optB88-vdW predicts that Sc2InSe [R3m] has a cell volume per atom of 22.9 A^3/atom. rev-vdW-DF2 gives AlBr2I [C2/m] a Voigt–Reuss–Hill shear modulus of 10.65 GPa, an E_VRH of 27.04 GPa and a Voigt-Reuss-Hill Poisson ratio ν_VRH of 0.269. GGA-PBEsol gives Co4CuSn5 [P4/mmm] a magnetic moment of 0.23 Bohr magnetons per atom. HSE12s predicts that Fe7Ru [Fm-3m] has a density of states N(E) averaged over approximately EF ± 0.2 eV of 0.537 states/eV per atom, a spin polarisation of the electronic states near the Fermi level of -43.03 % and a largest local spin magnetic moment μ_spin of 3.482 μ_B. optB88-vdW predicts that Pd3FePt4 [P4/mmm] (remark: doubtful: it includes the strain energy of another functional's geometry) has a heat of formation of -0.10 eV/atom. SevenNet-l3i5 (machine-learned potential) gives Pd3Ni5 [Cmmm] (remark: without LO-TO splitting) a highest optical phonon frequency at Γ of 235 cm-1. LDA predicts that LaMnSiN [P4/nmm] (spins ferromagnetic) has a density of states N(E) averaged over approximately EF ± 0.4 eV of 0.508 states/eV per atom, a spin polarisation of the electronic states near the Fermi level of 26.92 % and a largest local spin magnetic moment μ_spin of 1.297 μ_B. LDA predicts that carbon tetrafluoride phase II (+0.5% biaxial strain in the (001) plane) has a computed band gap of 9.06 eV. HSE predicts that Sc4Pt3In [R-3m] has a wavenumber of the lowest-lying optical phonon at the Brillouin zone centre (negative if imaginary) of -35.64 cm-1. HSE06+D3 predicts that C4H6O2S2 [P-1] (at 6 GPa) has a computed min. direct gap of 3.719 eV. HSE gives Ta4AlGe [I422] a density of states N(E) averaged over approximately EF ± 0.2 eV of 0.445 states/eV per atom. HSE gives Cs6BiSbTe6 [R3m] a photon energy at which the absorption coefficient reaches 10 μm⁻¹ of 2.630 eV, a reflectivity R(λ = 589 nm) of 19.45 %, an optical constant n at 589 nm of 2.578, an imaginary refractive index (589 nm) of 0.018, an optical constant n at 193 nm of 1.674 and an imaginary refractive index (193 nm) of 1.747. rMS-RPBEl gives Y2SeO6 [I-42m] a heat of formation of -2.16 eV/atom. PET-MAD-S 1.6 (machine-learned potential) predicts that TaRh6Au2 [Immm] has a cell volume per atom of 14.9 A^3/atom. HISS gives TaCu2Al5 [I4/mmm] a density of states N(E) averaged over approximately EF ± 0.2 eV of 0.286 states/eV per atom. GGA-PBEsol predicts that InGa3Al4N8 [P3m1] has a cell volume per atom of 11.4 A^3/atom. rVV10 predicts that Zr3Rh2Ga4 [P-6] (at 16 GPa) has a density of states N(E) averaged over approximately EF ± 0.2 eV of 0.296 states/eV per atom. GGA-PBEsol gives Cd5Hg3Se6Te2 [R3m] (+1.5% uniaxial strain along [1-100]) a strain energy per atom of 0.746 meV atom⁻¹ and a tension-positive uniaxial stress of 0.587 GPa. r²SCAN predicts that Hf3Pt [Pm-3n] has a cell volume per atom of 19.3 A^3/atom. GFN1-xTB (tight binding) gives guanajuatite (bismuth selenide) (+1.5% biaxial strain in the (001) plane) (remark: doubtful: it relaxed to a cell whose proportions differ from the given one's by over 8%) a cell volume per atom of 25.5 A^3/atom. Measurements on unstrained Bi2Se3 (Pnma) find a volume of 28.11 Å³/atom (diffraction). r²SCAN gives Sr3Ag2Zn2Sb4 [P-3m1] a cell volume per atom of 28.2 A^3/atom. PBEsol0 predicts that Sn2S3Se [P-1] (-2.4% biaxial strain in the (001) plane) has a computed band gap of 1.94 eV. r²SCAN gives Ru2Sb3 [R-3c] (on the lattice of Fe2Sb3) a computed band gap of 0.00 eV. r2SCAN+D3(BJ) predicts that C12H8O2S [C2/c] (at 1 GPa) has a cell volume per atom of 9.6 A^3/atom. Experiment gives C12H8O2S (C2/c) at ambient pressure a volume of 10.61 Å³/atom (173 K, diffraction).